Computed values

compound  space group  case  functional  result  measured
SrYGaTe4  C2/m  -  DFT-r2SCAN  volume 36.1 Å³/atom  -
MoNi2Cu  Fm-3m  -  DFT-r2SCAN  formation energy 0.14 eV/atom  -
tetragonal MnZn2As2  P4_2/nmc, #137  -  r2SCAN+DMFT at 600 K with a fixed double counting  magnetic ions' share of the states at the poorer edge of the gap by DMFT, taken as 0 if there is no gap or a wide band sets it 0.00 %; mean lasting moment of the Mn atoms by DMFT 4.03 μB  -
tetragonal VMn7C  P4/mmm, #123  -  DFT-r2SCAN  magnetic moment 0.34 μB/atom  -
rhombohedral In  R-3m, #166  -  DFT-r2SCAN  formation energy 0.00 eV/atom  -
orthorhombic Bi2MoO6  Cmce, #64  -  G0W0 with spin-orbit coupling  computed band gap 1.06 eV  Bi2MoO6 (orthorhombic Aurivillius, Pca21): band gap 2.56 eV (powder, UV-vis diffuse reflectance)
W3Ge2  C2/m  -  DFT-r2SCAN  density 15.00 g/cm³; energy above competing phases 113 meV/atom; cohesive energy 6.22 eV/atom; states at Fermi level 0.32 per eV per atom  -
Mo3N4  P21/c  -  DFT-r2SCAN  volume 10.8 Å³/atom  -
trigonal NiAl3Ge3  P-3m1, #164  -  DFT-PBEsol  magnetic moment 0.00 μB/atom  -
monoclinic La2CuFeO6  P2_1/c, #14  -  r2SCAN+U  volume 11.9 Å³/atom  -
monoclinic BiAuHfTe4  P2/m, #10  -  r2SCAN+rVV10  volume 32.3 Å³/atom  -
trigonal GaSn2Sb  P3m1, #156  start: HSE06  G0W0@HSE06 with spin-orbit coupling  margin of the class by G0W0 0.26 eV; inversion energy by G0W0 (negative if inverted) -0.26 eV; lasting inversion energy by G0W0 -0.26 eV  -